DFT results

CdO (cadmium oxide) (space group P6₃mc, hexagonal) | r²SCAN | average volume per atom: 16.5 A^3/atom [experiment: CdO (Fm-3m): volume = 12.94 Å³/atom (diffraction)]
In₂Cu₉Ge (space group P4/mmm, tetragonal) | HISS+SOC | average volume per atom: 13.6 A^3/atom
AlIn (space group Fdd2) | PET-OMAD-S (machine-learned potential) | average volume per atom: 21.3 A^3/atom
In₂S₂Se (space group R3̄m, rhombohedral) | DFT-LDA | average volume per atom: 22.1 A^3/atom
AlB₆As₇ (space group R3, rhombohedral) | GFN1-xTB (tight binding) | average volume per atom: 14.1 A^3/atom
ordered In₀.₅Al₀.₅Se (space group I4̄2d, tetragonal) | r²SCAN | average volume per atom: 27.9 A^3/atom
bismuthinite (bismuth(III) sulfide), biaxially strained by -1.5% in the (100) plane | r2SCAN+D3(BJ) | average volume per atom: 24.6 A^3/atom [experiment: unstrained Bi2S3 (Pnma): volume = 25.11 Å³/atom (diffraction)]
CuBGeS₄ (space group I4̄, tetragonal) | MS0 | average volume per atom: 17.9 A^3/atom
In₂Mg₂S₃Te₂ (space group P3̄m1, trigonal) | MACE-MPA-0+D3(BJ) (machine-learned potential) | average volume per atom: 25.8 A^3/atom
ordered Au₄AgIn₀.₅Ga₀.₅ (space group P2/m, monoclinic) | GGA-PBEsol | average volume per atom: 17.1 A^3/atom
Mo₄Ti₃ (space group I4/mmm, tetragonal) | EAM (force field) | average volume per atom: 16.3 A^3/atom
Pb2HgSeTe2 (space group Imm2) | PET-MAD-S 1.6 (machine-learned potential) | average volume per atom: 31.2 A^3/atom
In₂CdSiO₆ (space group R3, rhombohedral), ordered, space group R3, 62% unlike pairs | SevenNet-0 (machine-learned potential) | average volume per atom: 11.7 A^3/atom
CSe₂ (carbon diselenide) (space group P4₂/mnm, tetragonal), at 3 GPa | CHGNet 0.3.0+D3(BJ) (machine-learned potential) | average volume per atom: 22.7 A^3/atom
SrN (strontium mononitride) (space group C2/m, monoclinic) | SevenNet-0 (machine-learned potential) | average volume per atom: 21.9 A^3/atom
ordered AgCNTe₀.₅Se₀.₅ (space group P3m1, trigonal) | GGA-PBEsol | average volume per atom: 26.4 A^3/atom